wurtzite CdS; OFR2; formation energy -0.71 eV/atom; vs lab value: formation enthalpy -144 kJ/mol (298 K)
CdCr2Se4 spinel; HSE06+D3 (remark: D3 may have made this false); elastic stiffness c33 106 GPa; elastic stiffness c44 39.6 GPa; elastic stiffness c66 39.6 GPa
cobalt titanium oxide CoTiO3 (R-3); r²SCAN+rVV10, with HSE06's ε∞; static dielectric constant ε_0 20.1; vs lab value: static permittivity 18.96 (powder, 0 K, capacitance at 1 kHz)
barium vanadium oxide BaV6O11 (P6_3/mmc); revPBE+D3; bulk modulus K 196 GPa
gamma′-Ni3Al; BLYP; longitudinal acoustic velocity (v_L) 5.97 km s⁻¹; transverse sound velocity 3.16 km s⁻¹; Debye temperature θ_D 456 K; vs lab value: Debye temperature 462 K (from elastic constants, from measured elastic constants)
rock salt LaP; vdW-DF-cx; formation energy -1.60 eV/atom; vs lab value: formation enthalpy -72.2 kcal/mol (NaCl type)
gupeiite (Fe3Si); PBE+D3; G_iso 110 GPa; orientation-averaged Young's modulus 282 GPa; aggregate Poisson's ratio 0.287; elastic stiffness c11 302 GPa; elastic stiffness c12 180 GPa; elastic stiffness c13 180 GPa; vs lab value: shear modulus 88 GPa (experimental value quoted from Rausch and Kayser), Young's modulus 203.07 GPa, C11 232 GPa (single crystal, 293 K, ultrasonic), C12 156 GPa (single crystal, 293 K, ultrasonic)
InVO4-III; DFT-PBE; formation energy -2.06 eV/atom
defect chalcopyrite HgIn2Te4; HSE06, corrected for spin-orbit coupling; theoretical direct band gap 1.00 eV; vs lab value: band gap 0.86 eV (defect chalcopyrite (uncertain), 298 K)
Ag5SbS4 (Cmc2_1); BLYP (remark: it relaxed far from the starting structure); volume 26.4 A^3/atom; vs lab value: volume 21.06 Å³/atom (diffraction)
Sr2SnS3F2 (Pnma), on the r2SCAN structure; r²SCANh; theoretical band-gap energy 3.18 eV; vs lab value: Sr2SnS3F2 (orthorhombic): band gap 3.06 eV
AlB2-type CrB2; PBE0; net magnetic moment μ 0.77 μB per atom
alpha-Sb2Te3; HSEsol; frequency of the highest optical mode at Γ with LO–TO splitting 178 cm^-1
NaGe3P3 (Pmc2_1), on the r2SCAN structure; QSGW with the vertex; theoretical direct band gap 2.35 eV
Mg10Si3O14(OH)4 (Pnn2); DFT-PBE; bulk modulus K 136 GPa; vs lab value: Mg10Si3O14(OH)4 (superhydrous phase B, Pnnm): bulk modulus 132.2 GPa (300 K, Birch-Murnaghan fit, pressure derivative fixed at 5.8, in situ X-ray diffraction)
barium mercury selenide BaHgSe2 (Pmc2_1); B3LYP; theoretical band-gap energy 1.94 eV; vs lab value: band gap 1.56 eV (optical diffuse reflectance spectroscopy)